DFT results

compound	symmetry	case	functional	remark	result	expt.
ScSiGe	Cmcm	on the lattice of ScAlGe	hybrid DFT (HSE06)	-	density of states within about 0.2 eV of the Fermi level 0.340 states/eV per atom	-
Mg₂Au₂Ga	Fdd2	-	DFT (r2SCAN)	-	formation energy -0.42 eV/atom	-
ilmenite-type CdSnO₃	-	-	WC	-	volume 13.2 Å³/atom	-
CS₂	P4₂/mnm	pressure: 6 GPa	PET-OMAD-S+D3(BJ) (machine-learned potential)	-	volume 17.3 Å³/atom	-
AgAl2S4	P-42m	-	DFT (r2SCAN)	-	lattice constant a 5.056 Å; lattice constant c 6.031 Å; density 3.125 g/cm³; mean distance to the nearest neighbour 2.298 Å; shortest distance from Ag to its first shell of neighbours 2.507 Å; longest distance from Ag to its first shell of neighbours 2.507 Å	-
Ca₃ZrTiRuO₉	Amm2	-	DFT (PBEsol)	-	magnetic moment 0.06 μB/atom	-
C5H12O4	I-4	-	HSE06+D3	-	electron effective mass 0.81 m_e	-
Ti₃Si₄C₇	R3m	+2.4% biaxial strain parallel to (0001), zero out-of-plane strain	DFT (r2SCAN)	doubtful	electron effective mass 0.85 m_e	-
NaCuIn₂Se₄	Aem2	-	vdW-DF-C09	-	energy relative to the I-42m order 27.01 meV/atom	-
NiPd₂CuSn₄	C2/m	+1.2% [001] uniaxial strain	DFT (r2SCAN)	-	lattice constant a 12.79 Å; lattice constant b 4.006 Å; lattice constant c 7.120 Å; density 8.863 g/cm³; mean distance to the nearest neighbour 2.605 Å; shortest distance from Pd to its first shell of neighbours 2.606 Å	-
In₃Ga₃Sb₂As₄	P3m1	-	BLYP	-	volume 31.2 Å³/atom	-
Mn₂Ga₂S₅	P6₃/mmc	cell parameters taken from Co₂Ga₂S₅	r²SCAN+rVV10	-	density of states within about 0.4 eV of the Fermi level 0.133 states/eV per atom; spin polarisation near the Fermi level 27.07 %; largest spin moment on one atom 4.337 μB	-
Cu₃PSe₄	I-42m	-	vdW-DF3-opt1	-	bulk modulus 74 GPa	-
CdMnTe₂	R3m	-	DFT (r2SCAN)	not the ground state	largest spin moment on one atom 4.445 μB	-
Sc2GeO4	Fd-3m	at 8 GPa	hybrid DFT (HSE06)	-	calculated smallest direct gap 3.433 eV	-
C₃H₅N₃O₈	Cmc2₁	(001) in-plane biaxial strain of -0.5%	r²SCAN+D3(BJ)	doubtful	hole mass (harmonic mean over directions) 5.915 m_e	-
Ta₃V₃In₂	I4mm	-	DFT (PBEsol)	-	bulk modulus 157 GPa	-
Ti₄NiRh	P4/mmm	-3% biaxial strain parallel to (001), zero out-of-plane strain	DFT (PBEsol)	doubtful: the average over energy may be far from the value at the Fermi level itself, and can even change the other way	density of states within about 0.2 eV of the Fermi level 0.628 states/eV per atom	-
Fe3Ge	Fm-3m	+2% biaxial strain in the (110) plane	DFT (PBEsol)	-	volume 11.5 Å³/atom	unstrained Fe3Ge (P63/mmc): volume = 12.21 Å³/atom (diffraction)
Ti3TaAl2N2	P-3m1	P-3m1 order with 17% unlike pairs	PET-OMat-S (machine-learned potential)	-	transverse speed of sound in a polycrystal 4.145 km/s; elastic Debye temperature 573.7 K	-
Sr₂Ir	C2/m	-	hybrid DFT (HSE06)	-	bulk modulus 27 GPa	-
ScAl₂BN₄	P2/m	-	DFT (PBEsol)	-	formation energy -0.86 eV/atom	-
Hf₅Ag₃	P4/mmm	cell parameters taken from Hf₅Zn₃	DFT (PBEsol)	-	calculated band gap 0.00 eV	-
AgSbS16F6	C2/c	-	PET-OMAD-S+D3(BJ) (machine-learned potential)	-	volume 19.8 Å³/atom	volume = 21.92 Å³/atom (diffraction)
AgAuCu₃In	P3m1	-	r²SCAN-L	-	density of states within about 0.2 eV of the Fermi level 0.284 states/eV per atom	-
BeSe	P6₃/mmc	pressure: 2 GPa	HLE16	-	calculated smallest direct gap 2.993 eV	BeSe (zincblende, F-43m) at ambient pressure: smallest direct gap = 5.5 eV (direct gap at zone centre)
Na₂CdBr₄	Cmmm	-0.75% [001] uniaxial strain	hybrid DFT (HSE06)	-	longest distance from Cd to its first shell of neighbours 2.812 Å; mean transverse strain 0.230 %	-
Ba3ZnSe4	R-3c	+0.8% uniaxial strain along [0001]	DFT (r2SCAN)	-	median energy of the optical transitions 5.913 eV; energy relative to the unstrained cell 0.316 meV/atom; uniaxial stress, positive in tension 0.440 GPa	-
FePt₆Ag	I4/mmm	-	EAM (force field)	-	bulk modulus 275 GPa	-
LaCu₆As₂	P4/mmm	-	PET-OMAD-S (machine-learned potential)	-	volume 15.2 Å³/atom	-
Mg₃ZnSeS₂Te	Fmm2	-	PET-OMat-S (machine-learned potential)	-	formation energy -1.09 eV/atom	-
theta-Al₂O₃	-	[100]–[010] shear strain: +2.25%	mBEEF	doubtful: the differences between the cells may be largely numerical noise or rounding	electron effective mass 0.40 m_e	-